Simulation summary

| crystal | space group | system | functional | result | lab value |
|---|---|---|---|---|---|
| HfAuGa | P-6m2 | - | GGA-PBE | lattice parameter along the a axis 4.481 angstrom; unit-cell parameter c 6.310 angstrom; volumetric mass density 13.48 g/cm3; average nearest-neighbor distance ⟨d_NN⟩ 2.724 angstrom | - |
| V9Cr3B8 | P2/m | - | GGA-PBE | lattice parameter along the a axis 5.663 angstrom; lattice parameter b 3.005 angstrom; unit-cell parameter c 11.33 angstrom; angle between the a and c axes of the conventional cell 90.00 degrees | - |
| HfZrSe2Te2 | P2/m | uniaxial [001] strain of +2.4% | r²SCAN+D3(BJ) | lattice parameter along the a axis 6.549 angstrom; lattice parameter b 3.857 angstrom; unit-cell parameter c 6.850 angstrom; volumetric mass density 6.560 g/cm3; average nearest-neighbor distance ⟨d_NN⟩ 2.754 angstrom; d_min(Te–first shell) 2.876 angstrom | - |
| BaSrGa4Te8 | C2 | uniaxial [001] strain of -0.75% | GGA-PBEsol | lattice parameter along the a axis 10.63 angstrom; lattice parameter b 8.310 angstrom; unit-cell parameter c 10.54 angstrom; volumetric mass density 5.571 g/cm3; average nearest-neighbor distance ⟨d_NN⟩ 2.757 angstrom; d_min(Ga–first shell) 2.640 angstrom | - |
| InGa5P6 | Cm | biaxially strained by +1.5% in the (001) plane | GGA-PBE | lattice parameter along the a axis 20.82 angstrom; lattice parameter b 4.005 angstrom; unit-cell parameter c 6.793 angstrom; volumetric mass density 4.057 g/cm3; average nearest-neighbor distance ⟨d_NN⟩ 2.407 angstrom; d_min(P–first shell) 2.364 angstrom | - |
| BiFeO2S | P4mm | uniaxial [110] strain of +1.5% | GGA-PBE | lattice parameter along the a axis 3.840 angstrom; unit-cell parameter c 5.637 angstrom; volumetric mass density 6.570 g/cm3; average nearest-neighbor distance ⟨d_NN⟩ 2.136 angstrom; d_min(Bi–first shell) 2.373 angstrom; distance from Bi to its farthest first-shell neighbor 2.373 angstrom | - |
| Eu2Ag3Si5 | Ibam | - | PBE+U | lattice parameter along the a axis 10.45 angstrom; lattice parameter b 12.45 angstrom; unit-cell parameter c 6.168 angstrom | - |
| W2TiGeSi5 | I4mm | biaxially strained by +2% in the (001) plane | GGA-PBEsol | lattice parameter along the a axis 3.270 angstrom; unit-cell parameter c 23.91 angstrom; volumetric mass density 8.165 g/cm3; average nearest-neighbor distance ⟨d_NN⟩ 2.619 angstrom; d_min(Si–first shell) 2.595 angstrom; distance from Si to its farthest first-shell neighbor 2.771 angstrom | - |
| lanarkite (Pb2SO5) | - | - | GGA-PBE | lattice parameter along the a axis 14.01 angstrom; lattice parameter b 5.807 angstrom; unit-cell parameter c 7.203 angstrom; volumetric mass density 6.566 g/cm3; average nearest-neighbor distance ⟨d_NN⟩ 1.811 angstrom; angle between the a and c axes of the conventional cell 114.7 degrees | a = 13.769, b = 5.698, c = 7.079 Å (X-ray diffraction, on the paper's own axes), density 6.92 g/cm³ (lanarkite, single crystal, flotation) |
| Ti2CSi | Pmmn | at 3 GPa | r²SCAN | lattice parameter along the a axis 2.982 angstrom; lattice parameter b 4.805 angstrom; unit-cell parameter c 7.248 angstrom; volumetric mass density 4.344 g/cm3; average nearest-neighbor distance ⟨d_NN⟩ 2.176 angstrom; Ti-site bond distance averaged over the first neighbor shell 2.293 angstrom | - |
| In3V3N8 | P-6 | - | GGA-PBE | lattice parameter along the a axis 8.664 angstrom; unit-cell parameter c 3.290 angstrom; volumetric mass density 4.732 g/cm3; average nearest-neighbor distance ⟨d_NN⟩ 1.859 angstrom; d_min(V–first shell) 1.730 angstrom; distance from V to its farthest first-shell neighbor 1.888 angstrom | - |
| InGaSb2 | P3m1 | biaxially strained by +2% in the (0001) plane | GGA-PBEsol | lattice parameter along the a axis 4.543 angstrom; unit-cell parameter c 7.274 angstrom; volumetric mass density 5.467 g/cm3; average nearest-neighbor distance ⟨d_NN⟩ 2.719 angstrom; d_min(In–first shell) 2.805 angstrom; distance from In to its farthest first-shell neighbor 2.830 angstrom | - |
| V5Bi4Sb5 | P4/n | - | GGA-PBE | lattice parameter along the a axis 8.595 angstrom; unit-cell parameter c 8.268 angstrom | - |
| Mg10GeBi | C2 | at 4.5 GPa | GGA-PBE | lattice parameter along the a axis 10.65 angstrom; lattice parameter b 5.320 angstrom; unit-cell parameter c 9.279 angstrom; volumetric mass density 3.479 g/cm3; average nearest-neighbor distance ⟨d_NN⟩ 2.998 angstrom; d_min(Ge–first shell) 2.971 angstrom | - |
| Ba2PCl | R-3m | +3% biaxial strain in the (10-10) plane | GGA-PBEsol | lattice parameter along the a axis 4.548 angstrom; unit-cell parameter c 23.00 angstrom; volumetric mass density 4.023 g/cm3; average nearest-neighbor distance ⟨d_NN⟩ 3.187 angstrom; d_min(Cl–first shell) 3.363 angstrom; distance from Cl to its farthest first-shell neighbor 3.435 angstrom | unstrained Ba2PCl (anti-α-NaFeO2 type, R-3m): a = 4.63, c = 22.71 Å, density 4.01 g/cm³ |
| WHfS3Te | P3m1 | at 0.5 GPa | r²SCAN+D3(BJ) | lattice parameter along the a axis 3.478 angstrom; unit-cell parameter c 12.32 angstrom; volumetric mass density 7.543 g/cm3; average nearest-neighbor distance ⟨d_NN⟩ 2.525 angstrom; d_min(Te–first shell) 2.856 angstrom; distance from Te to its farthest first-shell neighbor 2.856 angstrom | - |
| W3Mo5N8 | P-6m2 | -0.75% uniaxial strain along [0001] | r²SCAN | lattice parameter along the a axis 2.852 angstrom; unit-cell parameter c 22.82 angstrom; volumetric mass density 11.81 g/cm3; average nearest-neighbor distance ⟨d_NN⟩ 2.155 angstrom; d_min(W–first shell) 2.138 angstrom; distance from W to its farthest first-shell neighbor 2.250 angstrom | - |
| YRu3SnSi | P-6m2 | biaxially strained by +3.6% in the (0001) plane | GGA-PBE | lattice parameter along the a axis 5.874 angstrom; unit-cell parameter c 3.779 angstrom; volumetric mass density 7.926 g/cm3; average nearest-neighbor distance ⟨d_NN⟩ 2.641 angstrom; d_min(Ru–first shell) 2.458 angstrom; distance from Ru to its farthest first-shell neighbor 3.150 angstrom | - |
| CsBa2AsBr2 | P-6m2 | -0.75% biaxial strain in the (0001) plane | GGA-PBE | lattice parameter along the a axis 4.683 angstrom; unit-cell parameter c 13.16 angstrom; volumetric mass density 4.265 g/cm3; average nearest-neighbor distance ⟨d_NN⟩ 3.430 angstrom; d_min(As–first shell) 3.268 angstrom; distance from As to its farthest first-shell neighbor 3.268 angstrom | - |
| GeO2 | C2/c | - | GGA-PBE | lattice parameter along the a axis 9.242 angstrom; lattice parameter b 5.064 angstrom; unit-cell parameter c 9.255 angstrom; volumetric mass density 3.498 g/cm3; average nearest-neighbor distance ⟨d_NN⟩ 1.751 angstrom; angle between the a and c axes of the conventional cell 113.5 degrees | GeO2 (phase not stated): density 4.228 g/cm³ (given as specific gravity) |
| GeSb2Se4 | I-4m2 | at 8 GPa | GGA-PBEsol | lattice parameter along the a axis 5.463 angstrom; unit-cell parameter c 10.68 angstrom; volumetric mass density 6.588 g/cm3; average nearest-neighbor distance ⟨d_NN⟩ 2.680 angstrom; d_min(Sb–first shell) 2.730 angstrom; distance from Sb to its farthest first-shell neighbor 2.841 angstrom | - |
| CuPt-ordered Ga2PAs | R3m | +0.75% biaxial strain in the (11-20) plane | GGA-PBEsol | lattice parameter along the a axis 3.941 angstrom; unit-cell parameter c 19.37 angstrom; volumetric mass density 4.720 g/cm3; average nearest-neighbor distance ⟨d_NN⟩ 2.388 angstrom; d_min(As–first shell) 2.425 angstrom; distance from As to its farthest first-shell neighbor 2.461 angstrom | - |
| face-centered cubic K | - | - | GGA-PBEsol | lattice parameter along the a axis 6.557 angstrom; volumetric mass density 0.921 g/cm3; average nearest-neighbor distance ⟨d_NN⟩ 4.637 angstrom | K (cubic, Im-3m): density 0.87 g/cm³ |
| Nb8As3P5 | Cm | biaxially strained by +1% in the (001) plane | r²SCAN | lattice parameter along the a axis 12.18 angstrom; lattice parameter b 3.410 angstrom; unit-cell parameter c 13.47 angstrom; volumetric mass density 6.953 g/cm3; average nearest-neighbor distance ⟨d_NN⟩ 2.564 angstrom; d_min(Nb–first shell) 2.540 angstrom | - |